First-principles data

- LiF (Fm-3m): PBE+D3 volume 8.0 Å³/atom; vs measured: volume = 8.17 Å³/atom (diffraction)
- cubic zirconium nitride, +1% biaxial strain in the (001) plane: DFT-PBEsol density 7.293 g/cm³, mean distance to the nearest neighbour 2.268 Å, shortest distance from N to its first shell of neighbours 2.268 Å, longest distance from N to its first shell of neighbours 2.298 Å, strain normal to the (001) plane -0.357 %; vs measured: unstrained ZrN (Fm-3m): density = 7.32 g/cm³ (theoretical density)
- GeBiSbTe₄, 2D sheet: DFT-PBEsol hole mass (harmonic mean over directions) 0.429 m_e
- monoclinic Ga₃AlO₆ (Cm), +2% biaxial strain in the (010) plane: GW (G0W0@PBE) calculated band gap 4.44 eV; vs measured: Al0.5Ga1.5O3 (alloy, monoclinic beta, C2/m): band gap = 5.15 eV (film, XPS energy loss onset)
- full-Heusler AlFeCo₂: DFT-PBE lattice constant a 5.697 Å, density 7.211 g/cm³, mean distance to the nearest neighbour 2.467 Å; vs measured: a = 5.73 Å (Heusler)
- orthorhombic WTaN₂ (Pmm2), +1.5% biaxial strain in the (001) plane, other dimensions held: DFT-PBEsol density of states within about 0.4 eV of the Fermi level 0.397 states/eV per atom
- orthorhombic Co₂Fe₅ (Fmmm), +1.6% biaxial strain in the (001) plane: DFT-PBEsol volume 11.2 Å³/atom
- cubic potassium telluride (K₂Te) (Fm-3m): DFT-PBE lowest optical phonon at the zone centre (negative if imaginary) 101.4 cm⁻¹, mean electronic relative permittivity 3.483
- trigonal Ge₇Si₅ (P3m1), +3% biaxial strain in the (10-10) plane: Tersoff (force field) volume 22.4 Å³/atom
- monoclinic Ge₅Se₄Te (C2/m): DFT (r2SCAN) calculated band gap 0.17 eV
- cubic rhodium (Rh) (Fm-3m): WC volume 13.6 Å³/atom; vs measured: volume = 13.75 Å³/atom (diffraction)
- Ta5NbN6 (Cm): DFT (r2SCAN) volume 11.4 Å³/atom